First-principles data

* tin(IV) oxide [C2221]: HSE06@PBE calculated band-gap energy 3.8 eV [observed: SnO2 (P42/mnm): band gap 3.7 eV (n-type)]
* molybdenum dinitride [P63/mmc]: DFT-r2SCAN compression modulus 350 GPa [observed: MoN2 (3-layer polytype, R3m): bulk modulus 77 GPa (powder, 300 K, synchrotron XRD in diamond-anvil cell)]
* tin monocarbide [P63mc], -1.5% axial strain in the [1-100] direction: HSE03 calculated minimum vertical band gap 1.556 eV
* CrHfN4Ti2 [Pmmm], biaxially strained by +1% in the (001) plane: MACE-MPA-0 (machine-learned potential) strain energy 2.312 meV atom⁻¹, average in-plane stress (tensile positive) 3.709 GPa
* FeInO3 [R32]: DFT-r2SCAN (remark: not the ground state) highest spin magnetic moment among all atomic sites 3.940 μB
* AlIn2N6Sc3 [P31m], keeping the Ga3AlIn2N6 lattice: DFT-PBEsol (remark: without LO-TO splitting) highest phonon wavenumber at q = 0 (without LO–TO splitting) 742 1/cm
* CSiSnTa [Pmm2]: DFT-r2SCAN cell volume per atom 17 Å^3/atom
* CGeSiSn [P3m1], (0001) biaxial strain, ε∥ = +2.4%, ε⊥ = 0: DFT-r2SCAN strain energy 16.32 meV atom⁻¹, average in-plane stress (tensile positive) 5.516 GPa
* Co2NiSi3V3 [P3m1], +1.6% axial strain in the [1-100] direction: DFT-PBE cell volume per atom 14 Å^3/atom
* M'-YTaO4 [P2/c]: DFT-r2SCAN unit-cell parameter a 5.121 Å, lattice parameter b 5.465 Å, c-axis length 5.311 Å, ρ 7.507 g/cm^3, mean nearest-neighbor separation 1.979 Å, conventional-cell β 96.44 ° [observed: a = 5.108 Å (powder XRD, on the paper's own axes); YTaO4 (M' monoclinic, P2/c): density 7.55 g/cm³ (lightly doped phosphor)]
* wurtzite gallium mononitride [P63mc]: DFT-PBE lowest ω_opt(Γ) (< 0 if imaginary) 133.4 1/cm
* AsBeLi [P4/nmm], biaxially strained by +2.25% in the (110) plane: PBEsol+D3(BJ) (remark: without LO-TO splitting) highest phonon wavenumber at q = 0 (without LO–TO splitting) 576 1/cm
* vacancy-ordered double perovskite Cs2TeCl6 [Fm-3m], -2.4% uniaxial strain along [110], other dimensions held: DFT-PBE (remark: doubtful) average electron effective mass 0.71 m0
* NiSi2Ti [P4/mmm], +2.4% [001] uniaxial strain, lateral dimensions fixed: DFT (LDA) electronic density of states near the Fermi level (within about 0.2 eV) 0.488 states/eV per atom, mean carrier speed at the Fermi energy 4.198 10⁵ m/s, strain energy 6.099 meV atom⁻¹, applied uniaxial stress (σ > 0 for tension) 6.606 GPa
* CoNiO2 [P2/m], biaxially strained by +2.4% in the (100) plane: AM05 magnetic moment per atom 0.0 μB per atom
* B4Fe2MnNi [Pm]: DFT-PBEsol electronic density of states near the Fermi level (within about 0.2 eV) 0.457 states/eV per atom, spin polarisation of the electronic states near the Fermi level -45.94 %, highest spin magnetic moment among all atomic sites 1.479 μB